When hexagonal BiNaRb2 (space group P63/mmc, no. 194) is calculated with BEEF-vdW, the formation enthalpy is -0.37 eV per atom.
When monoclinic Co4Nb8Sb3Sn (space group Cm, no. 8) (under biaxial strain of -1.2% in the (100) plane) is calculated with DFT (LDA), the density of electronic states g(E) within roughly 0.4 eV on either side of the Fermi level is 0.851 states/eV per atom.
When monoclinic Ge3SSn2Te4 (space group C2/m, no. 12) is calculated with rMS-RPBEl (remark: doubtful: the gap is so narrow that the bands may be crossed or inverted), the computed electronic band gap is 0.12 eV.
We ran MACE-MPA-0 (machine-learned potential) on tetragonal AsP3Sb4Ti8 (space group I4/mmm, no. 139) and found that its formation enthalpy is -0.57 eV per atom.
We ran DFT-PBEsol on rhombohedral Ba3S4Zn (space group R-3c, no. 167) and found that its average volume per atom is 28.0 Å³/atom.
We ran DFT-r2SCAN on monoclinic PdSi3Zr (space group P2/m, no. 10) and found that its density ρ is 5.665 g/cm^3, its average nearest-neighbor distance is 2.420 Å, its lattice constant a is 4.104 Å, its cell length b is 3.806 Å, its c is 10.74 Å and its angle β between the conventional lattice vectors a and c is 99.95 °.
We ran WC on orthorhombic BaPt2Sn6Sr (space group Amm2, no. 38) (remark: doubtful) and found that its density of electronic states g(E) within roughly 0.2 eV on either side of the Fermi level is 0.413 states/eV per atom.
When tetragonal Ge3Mg4N8Si (space group P-4, no. 81) is calculated with DFT-r2SCAN (remark: doubtful), the directional harmonic mean hole mass ⟨1/m_h*⟩⁻¹ is 0.650 mₑ.
We ran DFT-PBEsol on rhombohedral Bi2CaSn2 (space group R-3m, no. 166) (under biaxial strain of -2% in the (10-10) plane) and found that its density of electronic states g(E) within roughly 0.2 eV on either side of the Fermi level is 0.093 states/eV per atom, its strain-induced change in total energy is 5.016 meV atom⁻¹ and its average in-plane stress (tensile positive) is -1.326 GPa.
We ran optPBE-vdW on tetragonal CoFe2Pd9 (space group P4/mmm, no. 123) and found that its computed electronic band gap is 0.00 eV.
When trigonal Co4Si5V (space group P3m1, no. 156) is calculated with DFT-HSE06, the average volume per atom is 12.5 Å³/atom.
When VPO5 (space group P4/nmm) is calculated with r²SCAN+D3(BJ), the directional harmonic mean hole mass ⟨1/m_h*⟩⁻¹ is 1.837 mₑ and the optical transition energy (median) is 6.065 eV.
When rhombohedral CaPS3 (space group R-3, no. 148) (uniaxial [1-100] strain of +4.5%) is calculated with HSE06+D3, the c is 19.77 Å, the density ρ is 2.230 g/cm^3, the average nearest-neighbor distance is 2.186 Å, the min. Ca–1NN distance is 2.837 Å, the distance from Ca to its farthest first-shell neighbor is 2.966 Å and the mean strain normal to the load axis is -0.952 %.
When orthorhombic CMn2 (space group Pnnm, no. 58) is calculated with DFT-PBEsol, the average volume per atom is 9.3 Å³/atom.
We ran DFT-r2SCAN on double perovskite La2LiO6Ru and found that its lattice constant a is 5.544 Å, its cell length b is 5.649 Å, its c is 9.591 Å, its density ρ is 6.521 g/cm^3, its average nearest-neighbor distance is 2.057 Å and its angle β between the conventional lattice vectors a and c is 125.2 °. Experimentally, La2LiO6Ru (P21/c) has a = 5.556, b = 5.598 Å (powder, 300 K, neutron diffraction, on the paper's own axes).
When monoclinic Cl6InK4Tl (space group C2/m, no. 12) is calculated with DFT-HSE06, the min. Cl–1NN distance is 3.162 Å and the distance from Cl to its farthest first-shell neighbor is 3.251 Å.
When L12 Ni3Fe (space group Pm-3m) is calculated with DFT-HSE06, the total magnetic moment per atom is 1.52 μ_B/atom. As measured, Ni3Fe (Pm-3m) has a saturation moment per atom of 1.2 μB (Cu3Au type, 0 K, ordered state).
When tetragonal molybdenum monoboride (-4.5% strain along the [001] axis, no transverse cell relaxation) is calculated with DFT (LDA), the density of electronic states g(E) within roughly 0.2 eV on either side of the Fermi level is 0.316 states/eV per atom.
We ran PBEsol+SOC on orthorhombic CrCu3 (space group Pmmn, no. 59) (remark: not the ground state) and found that its total magnetic moment per atom is 0.85 μ_B/atom.
When thortveitite-type Mg2As2O7 (space group C2/m) is calculated with DFT-r2SCAN, the CBM effective mass is 0.42 mₑ.
We ran DFT-PBEsol on LiMgPtPb (space group F-43m) and found that its B_0 is 81 GPa.
We ran r²SCAN+rVV10 on WTe2 (space group P-6m2) and found that its formation enthalpy is -0.07 eV per atom. Experimentally, WTe2 (Pmn21) has a formation enthalpy of -38 kJ/mol (single crystal, 298.15 K, fluorine combustion calorimetry).
When hexagonal CmCl3 (space group P63/m, no. 176) (sheared by +1.2% between the [11-20] and [1-100] axes) is calculated with DFT-r2SCAN, the largest local magnetic moment (spin contribution) is 6.776 μ_B, the strain-induced change in total energy is 0.190 meV atom⁻¹ and the shear component of the stress tensor is 0.208 GPa.
When K2MoOCl5 (space group I4mm) (-2% uniaxial strain along [100]) is calculated with revTPSS, the largest local magnetic moment (spin contribution) is 0.842 μ_B.